We ran rigid-ion Morse (force field) on theta-Al2O3 (under 5 GPa) and found that its volume is 8.7 Å³/atom. Measurements on Al2O3 (C2/m) at ambient pressure find a volume of 9.37 Å³/atom (diffraction).
We ran PBEsol on Pb4Zn4S7Se in Cm and found that its density is 6.132 g/cm³, its mean distance to the nearest neighbour is 2.429 Å, its lattice constant a is 15.54 Å, its lattice constant b is 7.907 Å, its lattice constant c is 6.143 Å and its β of the conventional cell is 90.19 °.
We ran RPBE on ZrTiNbN3 in Imm2 (+0.8% isotropic strain within the (001) plane) and found that its density of states within about 0.2 eV of the Fermi level is 0.422 states/eV per atom, its energy relative to the unstrained cell is 2.285 meV/atom and its mean in-plane stress, positive in tension is 3.735 GPa.
When HfNbSi2O8 in P-4m2 is calculated with PBE, the density is 6.119 g/cm³, the mean distance to the nearest neighbour is 1.883 Å, the lattice constant a is 3.367 Å, the lattice constant c is 10.90 Å and the mean distance from the Si site to its 4 nearest neighbours is 1.845 Å.
When Ge3SSeTe in Cm (sheared by +2.25% between the [010] and [001] axes) is calculated with PBE (remark: doubtful), the mean electron mass is 0.20 m_e.
When Ni5Ga2P in Pbam is calculated with PBE, the energy of formation is -0.39 eV/atom.
When SrPbRu2O6 in I-42m (+2% isotropic strain within the (110) plane) is calculated with PBEsol, the lattice constant a is 5.506 Å, the lattice constant c is 8.099 Å, the density is 8.024 g/cm³, the mean distance to the nearest neighbour is 2.094 Å, the shortest distance from O to its first shell of neighbours is 1.953 Å and the longest distance from O to its first shell of neighbours is 2.028 Å.
When ordered Ta0.5Nb0.5C in Fd-3m is calculated with PBEsol (remark: doubtful: it includes the strain energy of another functional's geometry), the energy of formation is -0.67 eV/atom.
We ran AM05 on Li3CuB4C4 in P2/m (remark: doubtful: it includes the strain energy of another functional's geometry) and found that its energy of formation is -0.20 eV/atom.
We ran PBEsol on HfZr2WC4 in Cm (under uniaxial strain of +0.5% in the [001] direction) and found that its longest distance from C to its first shell of neighbours is 2.347 Å and its mean transverse strain is -0.113 %.
We ran r2SCAN on GaAl3S4 in I-42m and found that its volume is 21.2 Å³/atom.
When Cu4In3AlO8 in P2/m (under 4 GPa) is calculated with WC, the mean electron mass is 0.48 m_e.